LiBaAgHfS4 [P-42c]; hybrid DFT (HSE06); calculated band gap: 2.81 eV
Y2ScInN4 [I-4m2]; hybrid DFT (HSE06); calculated band gap: 1.79 eV
HfTiP [P-62m], +1% uniaxial strain along [11-20], other dimensions held; rMS-RPBEl; calculated band gap: 0.00 eV
Fe7Pt [I4/mmm]; hybrid DFT (HSE06); calculated band gap: 0.00 eV
V$_3$Cr$_5$ [P4/mmm, tetragonal], +2% biaxial strain in the (110) plane; DFT (LDA); calculated band gap: 0.00 eV
GeSi5C5Sn [Pmm2]; hybrid DFT (HSE06); calculated band gap: 0.00 eV
W$_4$PdGaS$_8$ [F-43m, cubic]; GFN1-xTB (tight binding); calculated band gap: 0.00 eV
Sn$_4$ZnSe$_2$Te$_3$ [R3m, rhombohedral], on the lattice of Sn4CdSe2Te3; DFT (r2SCAN); calculated band gap: 0.34 eV
CoIn$_2$ [Fddd, orthorhombic], at 10 GPa; hybrid DFT (HSE06); calculated band gap: 0.00 eV
SrCrO$_4$ [Pnma, orthorhombic]; r2SCANh; calculated band gap: 3.65 eV [measured: SrCrO4 (monazite-type, P21/c): band gap 2.45 eV (optical absorption)]
TiLiAu [I4mm]; PBEsol+SOC (remark: not the ground state); calculated band gap: 0.00 eV
Zr$_2$Re$_2$STe$_7$ [P3m1, trigonal]; DFT (PBEsol); calculated band gap: 0.00 eV
Hf$_6$Al$_2$O [P-3m1, trigonal]; hybrid DFT (HSE06); calculated band gap: 0.00 eV
CoNi$_2$AuIn$_2$ [P-4m2, tetragonal]; DFT (PBEsol) (remark: not the ground state); calculated band gap: 0.00 eV
Pd$_3$Ni$_{13}$ [P-6m2, hexagonal], at 5 GPa; SOGGA; calculated band gap: 0.00 eV
Fe$_2$BiSbO$_8$ [Immm, orthorhombic]; hybrid DFT (HSE06); calculated band gap: 0.42 eV
NbCo$_2$Al$_3$ [P4/mmm, tetragonal]; DFT (LDA); calculated band gap: 0.00 eV
HfZrTi2Pd2 [P4mm]; BEEF-vdW; calculated band gap: 0.00 eV
ordered Hf$_{0.2}$Ti$_{0.8}$S$_2$ [P-3m1, trigonal]; HSE06+D3(BJ); calculated band gap: 0.87 eV
Co$_2$C [Pnnm, orthorhombic], -0.8% uniaxial strain along [001]; DFT (PBEsol); calculated band gap: 0.00 eV
Cu$_3$IrCd$_8$ [Pm-3m, cubic], on the lattice of Cu3IrIn8; hybrid DFT (HSE06); calculated band gap: 0.00 eV
LaY$_2$B$_6$ [R-3m, rhombohedral], +1% biaxial strain in the (0001) plane; HSEsol; calculated band gap: 0.00 eV
YB$_2$C [Pmma, orthorhombic]; hybrid DFT (HSE06); calculated band gap: 0.00 eV
La3Au3Bi4 [I-43d]; DFT (r2SCAN); calculated band gap: 0.56 eV